Computed values

crystal & symmetry & case & functional & remark & result & experiment \\
\hline
CrFeCN & P3m1 & 1/1 superlattice & LDA & doubtful: it includes the strain energy of another functional's geometry & formation enthalpy -0.09 eV atom⁻¹ & - \\
Cd$_4$S$_2$TeSe & I$\bar{4}$2m & - & GLLB-SC & - & harmonic mean of the directional hole effective masses 0.284 mₑ & - \\
Bi$_2$Te$_2$S & - & 2D form & r²SCAN+rVV10 & - & calculated smallest valence-to-conduction band gap at the same k-point 1.496 eV & - \\
GaSe & - & 2D form, parallel bilayer, Se-on-Ga stacking & PET-OMat-S+D3(BJ) (machine-learned potential) & - & binding energy per unit area between the two layers 0.287 J/m2 & - \\
Ag$_2$AlInTe$_4$ & P222$_1$ & 2/2 superlattice & r2SCAN & - & formation enthalpy -0.40 eV atom⁻¹ & - \\
TiMoN$_2$ & P$\bar{6}$m2 & - & PET-OMat-S (machine-learned potential) & - & formation enthalpy -1.09 eV atom⁻¹ & - \\
TaS$_2$ & - & 2D form, parallel bilayer, S-on-Ta stacking & PBE+D3(BJ) & - & density of electronic states g(E) within roughly 0.2 eV on either side of the Fermi level 0.735 states/eV per atom; binding energy per unit area between the two layers 0.522 J/m2 & - \\
InGaSb2 & P3m1 & 2 + 2 superlattice & WC & - & calculated bandgap 0.00 eV & Ga0.5In0.5Sb (alloy, F-43m): band gap = 0.34 eV \\
ordered MnSb$_{0.5}$As$_{0.5}$ & P$\bar{6}$m2 & 3/3 superlattice & PBEsol & - & density of electronic states g(E) within roughly 0.4 eV on either side of the Fermi level 0.802 states/eV per atom; spin polarization P close to the Fermi level -30.62 %; highest spin moment of any atom 2.709 Bohr magnetons & - \\
In2GaAlAs2P2 & Pmm2 & 3 + 3 superlattice & GLLB-SC & - & effective mass of electrons 0.11 mₑ & - \\
WSSe & - & 2D form & LDA & - & formation enthalpy -0.77 eV atom⁻¹ & - \\
WSTe & - & sheet, two layers, parallel, S over Te & PBE+D3(BJ) & doubtful & E$_{vac}$ − E$_{CBM}$ 3.01 eV & - \\
LaSiGe & P2/c & 2/2 superlattice & PET-MAD-S 1.6 (machine-learned potential) & - & formation enthalpy -0.71 eV atom⁻¹ & - \\
Ti$_2$NbVCr$_2$N$_6$ & P$\bar{3}$m1 & 2/2 superlattice & PET-OMat-S (machine-learned potential) & - & bulk modulus B 257 GPa & - \\
ScInAlGaO$_6$ & R3 & 1/1 superlattice & MACE-MPA-0 (machine-learned potential) & - & arithmetic mean of the Voigt and Reuss shear moduli 81.98 GPa; VRH Young's modulus 210.8 GPa; second-order elastic constant C$_{11}$ 325.1 GPa; second-order elastic constant C$_{12}$ 146.5 GPa; second-order elastic constant C$_{13}$ 87.64 GPa; second-order elastic constant C$_{33}$ 225.7 GPa & - \\
MoNiCuAl & Pmmm & - & LDA & doubtful: the average over energy may be far from the value at the Fermi level itself, and can even change the other way & density of electronic states g(E) within roughly 0.4 eV on either side of the Fermi level 0.958 states/eV per atom & - \\
FeNi2 & P-6m2 & - & EAM (force field) & - & arithmetic mean of the Voigt and Reuss shear moduli 54.44 GPa; VRH Young's modulus 144.8 GPa; second-order elastic constant C$_{11}$ 246.8 GPa; second-order elastic constant C$_{12}$ 145.4 GPa; second-order elastic constant C$_{13}$ 64.67 GPa; second-order elastic constant C$_{33}$ 247.3 GPa & - \\
ordered SrSe$_{0.5}$S$_{0.5}$ & P4/nmm & 4/4 superlattice & HSE06@PBE & - & calculated bandgap 3.18 eV & - \\
MgCu$_2$Sn & P6$_3$/mmc & - & PBEsol & - & calculated bandgap 0.00 eV & - \\
Cd3STeSe & Pmm2 & 1 + 1 superlattice & GLLB-SC & - & harmonic mean of the directional hole effective masses 0.263 mₑ & - \\
MoTe2 & - & sheet, two layers, parallel, Te over Te & LDA & - & ionisation energy 5.08 eV & - \\
ZrS2 & - & sheet, two layers, turned 180°, S over a deeper S & HSE06 & - & calculated bandgap 1.83 eV & - \\
InSe & - & 2D form & LDA & - & E$_{vac}$ − E$_{CBM}$ 4.49 eV & - \\
HgAlGaS$_4$ & P2 & 2/2 superlattice & PBEsol & - & effective mass of electrons 0.21 mₑ & - \\
cubic LaAlO3 & Pm-3m & - & r2SCAN & - & V/N 10.9 Å3/atom & volume = 11.11 Å³/atom (diffraction) \\
ordered AlP$_{0.5}$As$_{0.5}$ & R3m & - & WC & - & second-order elastic constant C$_{33}$ 150.8 GPa; second-order elastic constant C$_{44}$ 37.26 GPa; Poisson's ratio (Voigt–Reuss–Hill average) 0.269; Vickers hardness (empirical model) 6.382 GPa; polycrystalline longitudinal elastic wave velocity v$_l$ 6.653 km/s; polycrystalline shear wave velocity 3.742 km/s & - \\
HfTiZr2N4 & Pmm2 & 1 + 1 superlattice & PBEsol & - & calculated bandgap 0.00 eV & - \\
B$_2$CTe & - & 2D form, parallel bilayer, B-on-Te stacking & PBEsol & - & calculated bandgap 0.00 eV & - \\
Cu$_2$InGaO$_4$ & P$\bar{6}$m2 & 2/2 superlattice & RPBE+D3 & doubtful: it includes the strain energy of another functional's geometry & formation enthalpy -1.14 eV atom⁻¹ & - \\
Al3Ga3P2As2Sb2 & Pc & 2 + 2 superlattice & PBEsol & doubtful & effective mass of electrons 0.38 mₑ & - \\
Ba$_2$AgAuBi$_2$ & P$\bar{6}$m2 & 1/1 superlattice & revPBE & - & density of electronic states g(E) within roughly 0.4 eV on either side of the Fermi level 0.104 states/eV per atom & - \\
NiPdGe$_2$ & P2$_1$/m & 1/1 superlattice & r2SCAN & - & calculated bandgap 0.00 eV & - \\